First-principles data

When Bi2 In9 Sn1 in P4/mmm, no. 123 is calculated with PET-MAD-S 1.6 (machine-learned potential), the V/N is 27.3 Å³/atom.
When TiCo4Ir3 in I4/mmm (at 9 GPa) is calculated with DFT (PBEsol) (remark: doubtful: it relaxed to a cell whose proportions differ from the given one's by over 8%), the V/N is 12.0 Å³/atom.
When C1 P1 Sc3 in Cmcm, no. 63 is calculated with HSE06 hybrid DFT, the V/N is 16.5 Å³/atom.
When PbGe3 in P-4m2 (+1% biaxial strain in the (110) plane) is calculated with BLYP, the V/N is 31.5 Å³/atom.
When Au2 Lu1 in P6/mmm, no. 191 (+3.6% uniaxial strain parallel to [0001]) is calculated with r²SCAN+D4, the V/N is 20.8 Å³/atom.
When Al1 H6 K2 Li1 in Fm-3m, no. 225 is calculated with DFT (PBEsol), the V/N is 11.5 Å³/atom.
When C6H18AlCl3N2 in Pnma, no. 62 (+1% uniaxial strain parallel to [100]) is calculated with rVV10, the V/N is 9.8 Å³/atom. Experimentally, unstrained C6H18AlCl3N2 (Pnma) has a volume of 10.38 Å³/atom (203 K, diffraction).
We ran r2SCAN meta-GGA on Fe1 Si3 Zr2 in P6_3/mmc, no. 194 and found that its V/N is 14.5 Å³/atom.
We ran DFT (PBEsol) on Cu1 In5 in Cmmm, no. 65 and found that its V/N is 22.7 Å³/atom.
We ran r2SCAN meta-GGA on Ge3Pb8C in P3m1 and found that its V/N is 33.0 Å³/atom.
We ran HSE06 hybrid DFT on B2 Ba1 Na2 O6 Sr1 in Cm, no. 8 ((100) plane strained biaxially by +2%) and found that its V/N is 13.3 Å³/atom.
When Ru1 Sn3 Sr1 in I4mm, no. 107 is calculated with PET-OMat-S (machine-learned potential), the V/N is 26.7 Å³/atom.
We ran DFT (PBEsol) on Ga1 Li2 Mn1 Se4 in P2/m, no. 10 ((010)-layered antiferromagnetic order) and found that its V/N is 18.4 Å³/atom.
We ran HSEsol on As3 Co2 Fe2 P1 Pd4 in Fmm2, no. 42 and found that its V/N is 12.8 Å³/atom.
When rock salt stannous selenide in Fm-3m, no. 225 ((111) plane strained biaxially by +2.25%) is calculated with HSE06 hybrid DFT, the V/N is 27.6 Å³/atom. When unstrained SnSe (Fm-3m) is measured, the volume is 27.27 Å³/atom (diffraction).
We ran r2SCAN meta-GGA on C8 Mo1 Nb4 Si3 in P3m1, no. 156 ((0001) plane strained biaxially by +1.6%) and found that its V/N is 12.9 Å³/atom.